DFT results

r2SCAN gives LaReH10 (space group P-6m2) a volume per atom of 8 Å^3/atom. r2SCAN+rVV10 predicts that h-BN (remark: without LO-TO splitting) has an ω_max(Γ) of 1371 cm^-1. Experimentally, it has a highest zone-centre phonon of 1366 cm⁻¹ (hexagonal, AA' stacking, Raman spectroscopy).